PtAg5 [Pm]
functional: GGA-PBEsol
volume per atom: 16.3 Å^3/atom

monoclinic lanthanum yttrium gallium nitride (LaY2Ga3N6) [C2, monoclinic]
functional: GGA-PBEsol
volume per atom: 14.0 Å^3/atom

orthorhombic cesium arsenide (Cs2As3) [Fmmm, orthorhombic]
functional: PET-OMat-S (machine-learned potential)
volume per atom: 42.2 Å^3/atom

monoclinic Hg6 Se1 Te5 [Pm, monoclinic]
functional: Stillinger-Weber (force field)
volume per atom: 32.7 Å^3/atom

TiMn2Pt3 [Cmmm]
functional: SevenNet-0 (machine-learned potential)
remark: not the ground state; doubtful: it relaxed to a cell whose proportions differ from the given one's by over 8%
volume per atom: 15.5 Å^3/atom

monoclinic Pt-Co-Ni-Cu compound PtCoNiCu3 [Cm, monoclinic]
functional: MACE-MPA-0 (machine-learned potential)
volume per atom: 12.4 Å^3/atom

orthorhombic Ge1 La3 S2 [Immm, orthorhombic]
functional: r2SCAN+SOC
volume per atom: 27.5 Å^3/atom

monoclinic Cd2 S2 Se3 Zn3 [Cm, monoclinic]
functional: PET-OMat-S (machine-learned potential)
volume per atom: 24.6 Å^3/atom

rhombohedral Ga4 In1 P1 Sb4 [R3m, rhombohedral]
functional: r²SCAN
volume per atom: 28.3 Å^3/atom

Ir4Pb3Ge [Pmm2]
functional: PET-OMAD-S (machine-learned potential)
volume per atom: 19.6 Å^3/atom

LiIn2BiSe2 [I-4m2]
functional: GGA-PBEsol
volume per atom: 29.4 Å^3/atom

Bi2Si2O7 [C2/m]
functional: r²SCAN
volume per atom: 13.9 Å^3/atom

Ca2AlTaO6 [P21/c]
functional: GGA-PBEsol
volume per atom: 11.0 Å^3/atom

tetragonal Co-Pt-Cu compound CoPtCu [I4mm, tetragonal]
functional: PET-OMat-S (machine-learned potential)
volume per atom: 13.0 Å^3/atom

CoRhPtAl4 [C2/m]
functional: GGA-PBEsol
volume per atom: 14.1 Å^3/atom

cubic Re1 Se1 Te1 [F-43m, cubic]
functional: MACE-MPA-0 (machine-learned potential)
volume per atom: 22.9 Å^3/atom

monoclinic Ge2 P3 Sb1 Zn2 [C2, monoclinic]
functional: HSE
volume per atom: 22.0 Å^3/atom

Sb2Ge2O7 [C2/m]
functional: GGA-PBEsol
volume per atom: 13.3 Å^3/atom

orthorhombic cesium palladium telluride (Cs2PdTe2) [Pbam, orthorhombic]
functional: GGA-PBEsol
volume per atom: 36.6 Å^3/atom

monoclinic B1 N1 Sn2 [P21/m, monoclinic]
functional: GGA-PBEsol
volume per atom: 15.7 Å^3/atom

imiterite (Ag2HgS2)
functional: r²SCAN
volume per atom: 20.8 Å^3/atom
measured: volume 20.34 Å³/atom (diffraction)

tetragonal Cu-Ag-In-Sn compound Cu2AgIn2Sn [P-4m2, tetragonal]
functional: DFT-LDA
volume per atom: 18.9 Å^3/atom

orthorhombic As1 Sc5 Se4 [Immm, orthorhombic]
functional: PET-OMAD-S (machine-learned potential)
volume per atom: 19.7 Å^3/atom

InAlS2 [I4/mcm]
functional: r2SCAN+D4
volume per atom: 22.4 Å^3/atom

orthorhombic titanium vanadium oxide (TiVO4) [Pmc21, orthorhombic]
functional: r²SCAN
volume per atom: 16.0 Å^3/atom

hexagonal Sc-Ru-Al-Sn compound Sc3RuAl3Sn2 [P-62m, hexagonal]
functional: r2SCAN+rVV10
volume per atom: 19.4 Å^3/atom

Ca3Pt4Si2 [C2/m]
functional: GGA-PBEsol
volume per atom: 19.4 Å^3/atom

ilmenite CoTiO3
functional: MACE-MPA-0 (machine-learned potential)
volume per atom: 10.7 Å^3/atom
measured: volume 10.27 Å³/atom (diffraction)

monoclinic strontium indium oxide (Sr2In2O5) [C2/m, monoclinic]
functional: HSE
volume per atom: 14.7 Å^3/atom
measured: Sr2In2O5 (Ima2): volume 15.46 Å³/atom (diffraction)

tetragonal barium tin phosphide (Ba4SnP) [P4/mmm, tetragonal]
functional: GGA-PBEsol
volume per atom: 40.9 Å^3/atom

monoclinic Co-Ni-Cu-Ru compound Co4Ni4CuRu5 [Pm, monoclinic]
functional: SevenNet-0 (machine-learned potential)
volume per atom: 12.1 Å^3/atom

hexagonal Y-Pd-Al compound Y3PdAl5 [P-62m, hexagonal]
functional: r²SCAN
volume per atom: 20.6 Å^3/atom